## iron titanium sulfide (FeTi₄S₈) (C2/m)
r²SCAN results
density ρ: 3.57 g/cm³

## BaAuH2 (P21/c)
r²SCAN results
hole effective mass at 2° from the c axis: 1.9 m0
m_h* perpendicular to that direction: 0.47 m0

## beta-bismuth monoiodide (C2/m)
r2SCAN+rVV10 results
C46: -0.8 GPa

## AtF₂NaO₂ (Cmcm)
r²SCAN results
effective electron mass in the c direction: 0.68 m0
m_e* along a: 1.4 m0
m_e*[010]: 9.8 m0

## calcium manganese nitride (Ca₁₁Mn₂N₁₀) (Cm)
r²SCAN results
C46: -6.4 GPa

## intermetallic Mg₂Ir₂Zn (P4/mbm)
r²SCAN results
Ir 5d PDOS per atom integrated over occupied states: 8.5
iridium 5d band centre (filled states only, Fermi level at zero): -2.49 eV
Zn 3d PDOS per atom integrated over occupied states: 9.9
zinc 3d band centre (filled states only, Fermi level at zero): -6.97 eV

## CsGeLaS₄ (P2₁/m)
r²SCAN results
r2SCAN band gap before spin-orbit correction: 2.72 eV
expt.: CsGeLaS4 (P212121): band gap 3.6 eV

## lanthanum platinum gallium silicide (La₂Pt₆GaSi) (Pmmn)
r²SCAN results
DOS at the Fermi level (SOC included): 0.44 per eV per atom

## hafnium cobalt arsenide (Hf₇Co₂As₂) (Imm2)
r²SCAN results
average volume per atom: 18.8 Å^3/atom

## barium cadmium fluoride (BaCd₂F₆) (P-31m)
r²SCAN results
electron effective mass m_n* (density of states): 0.57 m0
electron effective density of states (Nc) at 300 K: 1.1e+19 per cm³
E_CB2 − E_CB1: 3.72 eV
hole eff. mass: 11 m0
hole DOS mass m_dh: 14 m0
valence band effective density of states N_v at 300 K: 1.3e+21 per cm³

## RbYSe4 (P4/nbm)
r2SCAN+rVV10 shifted to the HSE06 gap results
n(0): 2.57
electronic dielectric constant: 6.60
optical constant n at 589 nm: 2.85
Δn(λ → ∞): 0.539
birefringence value (Δn) at λ = 589 nm: 0.745
photon energy at which the direct absorption coefficient reaches 1 μm⁻¹: 2.46 eV

## yttrium uranium sulfide (YUS₄) (C2/m)
r2SCAN+rVV10 results
in-plane electron effective mass: 10 m0
electron effective mass m_n* (density of states): 8.3 m0
electron effective density of states (Nc) at 300 K: 6e+20 per cm³
CB1–CB2 separation within the CBM spin channel: 0.00 eV
hole DOS mass m_dh: 23 m0
valence band effective density of states N_v at 300 K: 2.7e+21 per cm³